Computed values

| Compound | Symmetry | System | Functional | Cell volume per atom [Å^3/atom] | experiment |
|---|---|---|---|---|---|
| Cs₃P₁₁ | R32, No. 155 | - | r²SCAN+rVV10 | 35.0 | - |
| NiMn₂N | I4/mmm, No. 139 | - | r²SCAN+rVV10 | 10.9 | - |
| Be₃B₂O₆ | P31m, No. 157 | - | r²SCAN | 7.2 | - |
| Hf5Zr4C | R-3m | no spin | r²SCAN | 21.0 | - |
| Ni3ZnGa2 | P-3m1 | - | r²SCAN | 11.8 | - |
| MnOCl (manganese(III) oxychloride) | P2₁/m, No. 11 | - | r²SCAN+U | 17.4 | - |
| NiMg₄SiH₄ | P-42m, No. 111 | - | r²SCAN | 13.2 | - |
| MnSr₂Li₃N₄ | C2/c, No. 15 | - | r²SCAN | 12.3 | - |
| Ga₂ZnSiP₄ | I-42m, No. 121 | - | r²SCAN+rVV10 | 19.4 | - |
| Pb₂BaF₆ | P-3m1, No. 164 | - | r²SCAN | 18.1 | - |
| CsRbNb2O6 | C2/m | - | r²SCAN | 17.2 | - |
| Tb2AuGe6 | Amm2 | - | r²SCAN | 20.5 | - |
| AlLiB₄ | P6/mmm, No. 191 | - | r²SCAN | 8.6 | - |
| FeRuO3F2 | P-1 | - | r²SCAN | 11.0 | - |
| ZnAl₂S₄ (zinc thioaluminate) | I-42m, No. 121 | - | r²SCAN | 20.7 | ZnAl2S4 (Fd-3m): volume = 17.88 Å³/atom (diffraction) |
| AgMgCa₂ | Fm-3m, No. 225 | - | r²SCAN | 27.9 | - |
| ZrHfSr₂O₆ | P2₁/c, No. 14 | without spin polarization | r²SCAN | 13.8 | - |
| Bi₂Ag₃Cs₃ | R-3m, No. 166 | - | r²SCAN+rVV10 | 37.3 | - |
| Ta5GeC4 | P-6m2 | - | r²SCAN | 12.3 | - |
| Pt₂MnZr | Fm-3m, No. 225 | - | r²SCAN | 17.1 | - |
| Na2P3 | Fmmm | - | r²SCAN | 22.0 | - |
| perovskite lanthanum yttrium oxide | - | - | r²SCAN | 15.3 | - |
| Mn2OsO6 | C2 | - | r²SCAN | 10.1 | - |
| RbGeH3 | R3m | - | r²SCAN | 18.3 | - |